Fe₆Ge₂B [P-62m]; r2SCAN+DMFT at 600 K with a fixed double counting, paramagnetic, from the conductivity under 0.5 eV; effective plasma frequency ωp from the DMFT optical spectral weight below 0.5 eV 4.16 eV
Fe₈Ir(210) [I4/mmm]; DFT (r2SCAN); surface energy per unit area 2.60 J/m2
L12 ScAl₃(111); DFT (r2SCAN); surface energy per unit area 1.35 J/m2
MgNi₄O₈ [R-3m], temperature: 300, mass of: Mg, mass: 58.7; Boltzmann equation in the hybrid HSE06, with Mg's mass set to 58.7; phonon ⟨Γ/ω⟩ at room temperature (HSE06, BTE, modified mass for one element) 0.80 %; relative coherence contribution to the lattice thermal conductivity at room temperature (BTE, HSE06, mass of one element modified) 1.56 %; proportion of heat-carrying phonon scattering due to 4-phonon interactions at room temperature (Peierls-Boltzmann equation, HSE06 hybrid functional, one element assigned a different mass) 3.8 %; phonon mean free path at 50% cumulative lattice thermal conductivity at room temperature (BTE, HSE06, one element's mass changed) 67.9 nm
SrNiSn₃ [I4mm]; DFT (r2SCAN); calculated Eg 0.00 eV [measured: band gap 0 eV (a metal, no gap)]
SmMg₂Ga₄(013) [Immm]; DFT (r2SCAN); surface energy per unit area 0.87 J/m2
Li₂CaSiS₄ [I-42m]; DFT (r2SCAN); hydrostatic charge constant (dh) 0.0 pC/N; max. piezoelectric shear coefficient d_shear 21.7 pC/N; max. thickness-shear k² 2.0 %
ilmenite MgTiO₃; hybrid DFT (HSE06) (remark: without LO-TO splitting); ω_max(Γ) 727 cm⁻¹ [measured: highest zone-centre phonon 714 cm⁻¹ (powder, 293 K, Raman spectroscopy)]
Ca3In2O6 [Pbam]; DFT (r2SCAN); mass density 5.08 g/cm³; energy relative to competing phases 28 meV/atom; E_coh 5.14 eV/atom
VB₃ [C2/m]; isotropic Eliashberg theory in r2SCAN; Tc (iso. Eliashberg, r2SCAN) 0.0 K
Bi₂Sb₂Te₃ [R-3m]; r2SCAN+rVV10; V/N 33.4 Å³/atom
Pd₈Te [I4/mmm]; DFT (r2SCAN); V/N 15.6 Å³/atom